{"compound": "Sc₃RhNi₂Si₃", "space_group": "Amm2", "method": "r2SCAN", "volume [Å³ per atom]": 15.0}
{"compound": "HfZrTi₂C₂N₂", "space_group": "C2/m", "method": "r2SCAN", "volume [Å³ per atom]": 11.1}
{"compound": "TiTaW₄", "space_group": "Cmmm", "method": "PBEsol", "volume [Å³ per atom]": 15.9}
{"compound": "Ca₄CuAg₃Co₂O₄S₄", "space_group": "C222", "method": "PBEsol", "volume [Å³ per atom]": 14.8}
{"compound": "Ti₂Mo₅", "space_group": "R3̄m", "method": "PET-MAD-S 1.6 (machine-learned potential)", "volume [Å³ per atom]": 15.8}
{"compound": "InAlSe₂", "space_group": "Pnma", "method": "rev-vdW-DF2", "volume [Å³ per atom]": 27.3}
{"compound": "Cs2IrCl4Br2", "space_group": "I4/mmm", "method": "MACE-MPA-0 (machine-learned potential)", "volume [Å³ per atom]": 34.9}
{"compound": "TiTaPtAl₃", "space_group": "Amm2", "method": "r2SCAN", "volume [Å³ per atom]": 15.6}
{"compound": "Hf₂CoNiGe₄", "space_group": "Pm", "method": "SevenNet-l3i5 (machine-learned potential)", "volume [Å³ per atom]": 15.7}
{"compound": "Ba₈Sb₃AsH₄", "space_group": "I4mm", "method": "r2SCAN", "volume [Å³ per atom]": 31.4}
{"compound": "VMo3", "space_group": "Immm", "method": "PBEsol", "volume [Å³ per atom]": 14.7}
{"compound": "KMgSbBr4Cl2", "space_group": "C2", "method": "WC", "volume [Å³ per atom]": 33.0}
{"compound": "CoCuAl₁₂", "space_group": "Cmmm", "method": "EAM (force field)", "volume [Å³ per atom]": 15.9}
{"compound": "Rb₆Li₂Ag₄BiSb₃", "space_group": "Cm", "method": "PBEsol", "volume [Å³ per atom]": 34.0}
{"compound": "Ba3InGaSn2", "space_group": "Imm2", "method": "MACE-MPA-0 (machine-learned potential)", "volume [Å³ per atom]": 36.8}
{"compound": "Ca₄In₂Ga₂PN₃", "space_group": "I4mm", "method": "MACE-MPA-0 (machine-learned potential)", "volume [Å³ per atom]": 19.3}
{"compound": "Mg₂Cd₄Y₃Ag₃", "space_group": "Imm2", "method": "HSE06", "volume [Å³ per atom]": 21.9}
{"compound": "NaBi₃O₄Br₂", "space_group": "Amm2", "method": "PET-OMat-S+D3(BJ) (machine-learned potential)", "volume [Å³ per atom]": 19.3}
{"compound": "VCoNi₂Si₅", "space_group": "Imm2", "method": "r2SCAN", "volume [Å³ per atom]": 12.9}
{"compound": "Ba₂BiAs₅", "space_group": "Cm", "method": "r2SCAN", "volume [Å³ per atom]": 29.6}
{"compound": "Y₂AgSe", "space_group": "Cmcm", "method": "r2SCAN", "volume [Å³ per atom]": 24.5}
{"compound": "ZnIn₂Se₄ (zinc indium selenide)", "space_group": "P4̄2m", "method": "PBEsol", "volume [Å³ per atom]": 26.6, "measured": "ZnIn2Se4 (I-4): volume 26.60 Å³/atom (diffraction)"}
{"compound": "AlGaSeSTe", "space_group": "Cc", "method": "PBEsol", "volume [Å³ per atom]": 26.5}
{"compound": "Ca2MgCoS4", "space_group": "Pmm2", "method": "PET-OMat-S (machine-learned potential)", "volume [Å³ per atom]": 20.5}